Computed values

Ga4AlInN6 (gallium aluminum indium nitride) (space group Cmmm), -0.8% [001] uniaxial strain by HSE06 => lattice constant a 4.305 angstrom, cell length b 12.76 angstrom, c lattice constant 4.251 angstrom, ρ 7.180 g/cm³, average nearest-neighbor distance 2.068 angstrom, shortest Ga nearest-neighbour distance 2.002 angstrom
Ca5MgTe5S (space group Cm) by r2SCAN => cell volume per atom 30.1 Å³/atom
TaNb2VN4 (tantalum niobium vanadium nitride) (space group Pmm2), at 3 gigapascals by r2SCAN (remark: without LO-TO splitting) => highest-frequency Γ mode without LO–TO splitting 670 1/cm
La3S4 (space group Cmmm) by r2SCAN => cell volume per atom 29.2 Å³/atom [experiment: La3S4 (I-43d): volume 23.52 Å³/atom (diffraction)]
MgCd2Hg2Se5 (magnesium cadmium mercury selenide) (space group R3m) by PET-OMat-S+D3(BJ) (machine-learned potential) => min. optical phonon freq. at Γ (imag. as negative) 17.05 1/cm
AsGa3N5Sb3 (space group P3m1) by r²SCAN+rVV10 => density of states within about 0.4 eV of the Fermi energy 0.209 states/eV per atom
MgNbOsAl (space group F-43m) by LDA (remark: doubtful: the gap is so narrow that the bands may be inverted) => directionally averaged hole effective mass (harmonic mean) 0.502 mₑ
SrCuO2 (space group Cmcm), -1% uniaxial strain along [010] by MACE-MPA-0 (machine-learned potential) => cell volume per atom 13.8 Å³/atom
B5Bi2PSb2 (space group I-4m2) by HSE06 (remark: doubtful) => calculated E_gap 0.29 eV
intermetallic NbRu5PtAl5 (space group I-4m2) by r²SCAN+rVV10 => formation energy -0.83 eV per atom
intermetallic Ta4RhFe3 (space group P4/mmm) by PBEsol => lattice constant a 4.321 angstrom, c lattice constant 6.179 angstrom, ρ 14.31 g/cm³, average nearest-neighbor distance 2.642 angstrom, shortest Fe nearest-neighbour distance 2.628 angstrom, longest center-to-vertex distance in the Fe coordination polyhedron 2.685 angstrom
CaMgCo2Si2 (calcium magnesium cobalt silicide) (space group P-3m1), at 3 gigapascals by r2SCAN => cell volume per atom 15.6 Å³/atom
silicon diselenide (space group P-3m1), (0001) in-plane biaxial strain of +2.25%, no out-of-plane cell relaxation by r²SCAN+rVV10 (remark: doubtful) => directionally averaged hole effective mass (harmonic mean) 1.004 mₑ
KLaO6SnZr (space group I-4), +1% (110) biaxial strain by r2SCAN => calculated E_gap 4.33 eV
Co2Ir4GaAl (space group P4/mmm) by LDA (remark: doubtful) => MAE (positive for easy axis) 0.042 meV/atom, MCA energy density (+ easy axis, − easy plane) 0.522 MJ/m³
intermetallic Mn2CuIn3 (space group P4/mmm) by MACE-MPA-0 (machine-learned potential) => cell volume per atom 17.8 Å³/atom